Calculated properties

1. (11-20)-oriented Ba2NiCu surface [R3m], thickness t = 6.4 Å: SOGGA electronic DOS in a window of about ±0.2 eV centered on the Fermi energy 0.625 states/eV per atom
2. Mg5Sc3 [Cmmm], Nb_Sc (14-fold site), 1/12 substitution: HSE electronic DOS in a window of about ±0.4 eV centered on the Fermi energy 0.606 states/eV per atom
3. ordered GaSe0.5S0.5 [Cm], nanosheet, thickness 1 layer: rVV10 cleavage energy 0.31 J/m²
4. Nb8V [I4/mmm]: HSE electronic DOS in a window of about ±0.4 eV centered on the Fermi energy 1.192 states/eV per atom
5. Sr2Pd3Ge [R-3m], v_Pd^0, 24 atoms per supercell: r²SCAN electronic DOS in a window of about ±0.4 eV centered on the Fermi energy 0.386 states/eV per atom
6. Zr3NbC4 [Cmmm], B_C (next to 2 Nb and 4 Zr), B doping level: 4.17%: optB88-vdW electronic DOS in a window of about ±0.4 eV centered on the Fermi energy 0.237 states/eV per atom
7. Cr2AlC [R3m], (11-20) surface, 8.4 Å film: r²SCAN (remark: doubtful) workfunction 4.11 eV
8. RuNi4Al5 [C2/m], (100) surface, 5.9 Å film: HSE calculated electronic band gap 0.00 eV
9. Sb2Te5, v_Sb^0 in a sheet, 35-site supercell, μ_Sb at the Sb-rich limit: HSE (remark: doubtful: it includes the strain energy of another functional's geometry) formation enthalpy 1.41 eV
10. 3R-molybdenum(IV) sulfide: GFN1-xTB (tight binding) (remark: doubtful: it relaxed to a cell whose proportions differ from the given one's by over 8%) calculated largest gap near EF 1.047 eV, calculated occupied-unoccupied gap 1.047 eV
11. Mo3S3I [R-3]: r²SCAN unit-cell edge length a 9.747 Å, cell parameter along the c axis 10.53 Å; vs experimental value: a = 9.64, c = 10.44 Å
12. ordered Sc0.625In0.375N [Cmmm], Sc_In^0 (site 3 of 3), relative to the pure elements, supercell of 32 atoms: r²SCAN formation enthalpy -4.68 eV
13. Ge2AlTaO6 [R3], nanosheet, thickness 1 layer: vdW-DF-C09 (remark: doubtful: it includes the strain energy of another functional's geometry) enthalpy of formation -2.29 eV/atom
14. Li4H16As3PC4O12 [P1]: HSE06+D3 V/N 10.2 Å³/atom
15. (11-20)-oriented MgS2 surface [R-3m], thickness t = 9.8 Å: r2SCAN+D4 (remark: doubtful: it includes the strain energy of another functional's geometry) surface energy γ 0.78 J/m²
16. Bi3SbGa2Te9 [Cm], nanosheet, 2-layer slab: r2SCAN+rVV10 (remark: doubtful) VBM depth below vacuum 5.08 eV
17. HfZrTi2As2 [Cmcm]: r²SCAN mean separation ⟨d⟩ between hafnium and its 5 closest neighbors 2.771 Å
18. (110)-oriented Ti2Al3 surface [P4/m], thickness t = 13.3 Å: r²SCAN surface energy γ 2.36 J/m²
19. (100)-oriented Mg5HfAu6 surface [C2/m], thickness t = 13.9 Å: r²SCAN nearest-neighbor distance averaged over all atoms 2.811 Å, z_max − z_min of the slab's atomic positions 11.73 Å, minimum nearest-neighbour distance 2.771 Å
20. (100)-oriented KNaLaNbO5 surface [P4/nmm], thickness t = 11.5 Å: MS0 VBM depth below vacuum 4.20 eV
21. Cu2ScAlS2Se2 [C2]: r²SCAN (remark: doubtful) effective mass of electrons 0.84 m_0
22. AuCuAl [Ama2]: EV93 (remark: doubtful) electronic DOS in a window of about ±0.4 eV centered on the Fermi energy 0.255 states/eV per atom
23. AgInSe2O8 [C2/m], v_O^0 (site 1 of 3), relative to the pure elements, supercell of 36 atoms: r2SCAN+rVV10 formation enthalpy 1.30 eV
24. BaNiGe [Pnma]: GGA-PBEsol V/N 24.1 Å³/atom; vs experimental value: volume = 25.03 Å³/atom (293 K, diffraction)
25. Mn2CoO6, neutral O vacancy (next to 1 Co and 2 Mn) in a sheet, 27-atom cell: r2SCAN+rVV10 (remark: not the ground state) cell spin magnetic moment 21 μ_B, highest spin moment of any atom 2.672 μ_B
26. Mg3Cd3S4Te2 [P3m1]: r²SCAN unit-cell edge length a 4.248 Å, cell parameter along the c axis 20.93 Å
27. CoC6N6H8O2 [C2/m]: HSE calculated largest gap near EF 4.213 eV, calculated occupied-unoccupied gap 4.213 eV, highest spin moment of any atom 2.734 μ_B
28. TiNbPdZn [P4mm], v_Zn^0, 32 atoms per supercell: r²SCAN electronic DOS in a window of about ±0.4 eV centered on the Fermi energy 0.778 states/eV per atom
29. (11-20)-oriented Sc4PtCu2Al surface [R-3m], thickness t = 11.5 Å: PET-MAD-S 1.6 (machine-learned potential) surface energy γ 1.42 J/m²
30. YPt2Ge [P63/mmc]: BLYP electronic DOS in a window of about ±0.4 eV centered on the Fermi energy 0.424 states/eV per atom
31. TaMoS3Se [P-3m1], neutral Ta-on-Mo antisite, 36-atom cell: r2SCAN+rVV10 electronic DOS in a window of about ±0.4 eV centered on the Fermi energy 0.402 states/eV per atom
32. HfTiSe2Te2 [P3m1], As_Te (site 1 of 4), 1/12 substitution: SevenNet-l3i5 (machine-learned potential) (remark: doubtful: it includes the strain energy of another functional's geometry) ΔE_sub 0.54 eV